{"compound": "ThSbSe", "space_group": "P4/nmm, #129", "system": "in the ThSbTe lattice", "method": "SevenNet-0 (machine-learned potential)", "bulk modulus K [GPa]": 49}
{"compound": "ordered AlP₀.₇₅As₀.₂₅", "space_group": "Pm, #6", "method": "r2SCAN", "bulk modulus K [GPa]": 87}
{"compound": "AgCuCl₂", "space_group": "P3m1, #156", "system": "in the AgCuBr₂ lattice", "method": "GFN1-xTB (tight binding)", "bulk modulus K [GPa]": 22}
{"compound": "Sr2HfNbO6", "space_group": "P4/mmm", "system": "on the lattice of Ba2HfNbO6", "method": "SevenNet-0 (machine-learned potential)", "bulk modulus K [GPa]": 134}
{"compound": "AlNb₄VN₆", "space_group": "P3m1, #156", "method": "MACE-MPA-0 (machine-learned potential)", "bulk modulus K [GPa]": 278}
{"compound": "CsKH₆PbO₆", "space_group": "R3, #146", "method": "SevenNet-0 (machine-learned potential)", "bulk modulus K [GPa]": 24}
{"compound": "Al3P2As", "space_group": "Imm2", "method": "MACE-MPA-0 (machine-learned potential)", "bulk modulus K [GPa]": 94}
{"compound": "wurtzite CdTe", "space_group": "P6₃mc, #186", "method": "PBEsol", "bulk modulus K [GPa]": 42, "measured": "CdTe (F-43m): bulk modulus 42.4 GPa"}
{"compound": "LuYTa₂O₈", "space_group": "P2, #3", "method": "SevenNet-l3i5 (machine-learned potential)", "bulk modulus K [GPa]": 78}
{"compound": "CaBe2As2", "space_group": "P-3m1", "method": "LDA", "bulk modulus K [GPa]": 80}
{"compound": "SnCuPF", "space_group": "P4/mmm, #123", "method": "r2SCAN", "bulk modulus K [GPa]": 77}
{"compound": "alpha-CsSnI₃", "method": "PBE", "bulk modulus K [GPa]": 15}
{"compound": "TiN", "method": "RPBE+SOC", "bulk modulus K [GPa]": 262, "measured": "bulk modulus 288 GPa (rock salt (B1))"}
{"compound": "Al2AsSb", "space_group": "P3m1", "method": "PBEsol+D3", "bulk modulus K [GPa]": 63}
{"compound": "ordered Hg₀.₁₂₅Zn₀.₈₇₅Se₀.₁₂₅Te₀.₈₇₅", "space_group": "Pm, #6", "method": "PET-OMat-S (machine-learned potential)", "bulk modulus K [GPa]": 42}
{"compound": "SrCaRh3O8", "space_group": "R3m", "method": "MACE-MPA-0 (machine-learned potential)", "bulk modulus K [GPa]": 107}
{"compound": "Mn₂NiAuSb₂", "space_group": "R3m, #160", "method": "PET-OMat-S (machine-learned potential)", "bulk modulus K [GPa]": 89}
{"compound": "Ba₂SrRu₃O₉", "space_group": "P4/mmm, #123", "method": "MACE-MPA-0 (machine-learned potential)", "bulk modulus K [GPa]": 162}
{"compound": "TiPtAl₂", "space_group": "Fm-3m, #225", "system": "in the TiNiAl₂ lattice", "method": "PBE", "bulk modulus K [GPa]": 190}
{"compound": "ordered Hf₀.₂₅Zr₀.₇₅S₂", "space_group": "P-42m, #111", "method": "SevenNet-0 (machine-learned potential)", "remark": "doubtful: the cell is unstable against strain in DFT", "bulk modulus K [GPa]": 121}
{"compound": "CoPdNi2", "space_group": "Pmm2", "method": "EAM (force field)", "bulk modulus K [GPa]": 154}
{"compound": "wurtzite MgS", "space_group": "P63mc", "system": "started as wurtzite", "method": "PBEsol", "bulk modulus K [GPa]": 58, "measured": "MgS (Fm-3m): bulk modulus 78.9 GPa (powder, high-pressure equation of state)"}
{"compound": "In₃PAs₂", "space_group": "I-4m2, #119", "method": "r2SCAN", "bulk modulus K [GPa]": 62}
{"compound": "BaLaAg10", "space_group": "Pmmm", "method": "PET-MAD-S 1.6 (machine-learned potential)", "bulk modulus K [GPa]": 61}
{"compound": "CaZrO₃", "space_group": "R-3, #148", "method": "rigid-ion Morse (force field)", "bulk modulus K [GPa]": 142, "measured": "CaZrO3 (Pnma): bulk modulus 154 GPa (high-pressure diffraction)"}
{"compound": "Rb₂MgC₂O₆", "space_group": "R-3m, #166", "method": "PBEsol", "bulk modulus K [GPa]": 52}
{"compound": "R8 Si", "method": "PET-OMat-S (machine-learned potential)", "bulk modulus K [GPa]": 77, "measured": "bulk modulus 108 GPa (Si-XII (r8), pressure derivative fixed at 5, compression)"}
{"compound": "In2GaAsSb2", "space_group": "Imm2", "method": "PET-OMat-S (machine-learned potential)", "bulk modulus K [GPa]": 42}
{"compound": "Mg₆AuAg", "space_group": "P4/mmm, #123", "method": "EAM (force field)", "bulk modulus K [GPa]": 52}
{"compound": "GaP", "space_group": "I4mm, #107", "system": "at 1.5 GPa", "method": "rVV10", "bulk modulus K [GPa]": 79, "measured": "GaP (F-43m) at ambient pressure: bulk modulus 88.7 GPa"}
{"compound": "ordered MnHgS₁.₅Se₀.₅", "space_group": "R3m, #160", "method": "MACE-MPA-0 (machine-learned potential)", "remark": "not the ground state", "bulk modulus K [GPa]": 43}
{"compound": "CdZnTe2", "space_group": "Pmc21", "method": "PET-MAD-S 1.6 (machine-learned potential)", "bulk modulus K [GPa]": 42}